monoclinic VNi₅ (C2/m), +1% uniaxial strain along [001] / optB86b-vdW / density of states within about 0.2 eV of the Fermi level 1.037 states/eV per atom
BaPdCdGa (R3m) / r2SCAN meta-GGA / lattice constant a 4.552 Å / lattice constant c 17.73 Å / density 6.668 g/cm³ / mean distance to the nearest neighbour 2.877 Å / shortest distance from Cd to its first shell of neighbours 2.817 Å / longest distance from Cd to its first shell of neighbours 2.830 Å
SrMoO4 (P21/m) / DFT (PBEsol) / volume 15 Å³ per atom [measured: SrMoO4 (I41/a): volume = 14.59 Å³/atom (diffraction)]
YBrCl2 (P1) / r²SCAN+D3(BJ) / lowest optical phonon at the zone centre (negative if imaginary) 45.35 cm⁻¹
GaIn4BAs6 (Cm) / r²SCAN+D3(BJ) / formation energy -0.2 eV per atom
Nb3Al5 (Cmmm) / SevenNet-0 (machine-learned potential) (remark: doubtful: it relaxed to a cell whose proportions differ from the given one's by over 8%) / volume 17 Å³ per atom
hexagonal CsCdP (P6̄m2) / DFT-LDA (remark: doubtful: the gap is so narrow that the bands may be crossed or inverted) / computed band gap 0.0 eV
tetragonal MgSc₂SnN₄ (I4̄2m) / r2SCAN meta-GGA / lowest optical phonon at the zone centre (negative if imaginary) 193.3 cm⁻¹ / mean electronic relative permittivity 5.675 / long-wavelength refractive index (mean over directions) 2.382 / birefringence (extraordinary less ordinary index) 0.015
cubic La₃Al (Pm3̄m) / PET-OMAD-S (machine-learned potential) / shear modulus (Hill average) 16.90 GPa / Young's modulus (Hill average) 44.59 GPa / elastic constant C11 62.35 GPa / elastic constant C12 30.48 GPa / elastic constant C44 17.57 GPa / Poisson's ratio (Hill average) 0.319
CaGa2Se2Te2 (C2) / DFT (PBEsol) / static dielectric constant 13
tetragonal yttrium sulfide fluoride (YSF) (P4/nmm) / SevenNet-l3i5 (machine-learned potential) / formation energy -2.7 eV per atom
monoclinic Au₂HgSnS₃Te (Cm) / r2SCAN meta-GGA / density 7.189 g/cm³ / mean distance to the nearest neighbour 2.437 Å / lattice constant a 8.801 Å / lattice constant b 8.114 Å / lattice constant c 7.403 Å / β of the conventional cell 125.0 °